How well do first-principles methods describe Ca6Cu2Sn7 (C2/m)?

### Volume
| source | value | notes |
|---|---|---|
| GGA-PBE | 27.16 Å³/atom | calculated |
| r2SCAN meta-GGA | 26.64 Å³/atom | calculated |
| expt. | 26.78 Å³/atom | 293 K, diffraction |